Calculated properties

Nb2Sn3ZnO9 (Cm, No. 8) by DD-r²SCANH with spin-orbit coupling -> excess of the least direct gap over the band gap by DD-r2SCANH 0.67 eV
SrCd4Ge2 (Cmmm) by DFT (r2SCAN) -> shear modulus 21 GPa, Young's modulus 57 GPa
MgGa(HAsO4)(AsO4)·2H2O (P21) by hybrid DFT (HSE06) -> calculated band gap 5.22 eV
GaAs, Si_As by the study of a defect (r²SCAN, against HSE06's band edges) -> defect's formation energy in mid-gap, under the growth that favours it 0.26 eV
CsTeF5 (Pnma) by DFT (r2SCAN) -> volume 20.0 Å³ per atom
SrNaAs (P-62m, No. 189) by hybrid DFT (HSE06) -> calculated band gap 1.57 eV
Zn2CdTe3 (Imm2, No. 44) by DD-RSH-CAM with spin-orbit coupling -> calculated band gap 2.06 eV
MoCrO4(010) slab (Cmmm, No. 65) by RPBE -> adsorption energy of OH by RPBE 0.24 eV, adsorption energy of OOH by RPBE 3.32 eV, adsorption energy of OH less that of OOH by RPBE -3.076 eV
Mn2Al5 (P63/mmc), (0001) surface by DFT (r2SCAN) -> surface energy 1.62 J/m²
PtBa (P6_3/mmc, No. 194) by DFT (r2SCAN) -> volume 30.5 Å³ per atom; vs experiment: volume = 30.01 Å³/atom (293 K, diffraction)
Pd5Ca2P2(113) slab (P4/mmm, No. 123) by DFT (r2SCAN) -> work function 3.75 eV
SnCd8Hg3S12 (P1, No. 1) by G0W0 with spin-orbit coupling -> calculated band gap 1.33 eV
Ag3AsS4 (Pmn21), (010) surface by DFT (r2SCAN) -> surface energy 0.18 J/m²
HfFe3 (P63/mmc), (10-10) surface by learned potential, on a structure that it relaxed and DFT didn't -> adsorption energy of C by a learned potential, on a structure that it relaxed and DFT didn't 0.81 eV, adsorption energy of O by a learned potential, on a structure that it relaxed and DFT didn't -2.95 eV, adsorption energy of C less that of O by a learned potential, on a structure that it relaxed and DFT didn't 3.758 eV
ZnCo2Si(001) slab (P4/mmm, No. 123) by DFT (r2SCAN) -> work function 4.31 eV
Al3V12C8 (P6_3/mcm, No. 193), neutral Vac_C by DFT (r2SCAN) -> energy of a vacancy of the most electronegative element 1.74 eV, change of the net moment by a vacancy 0.00 μB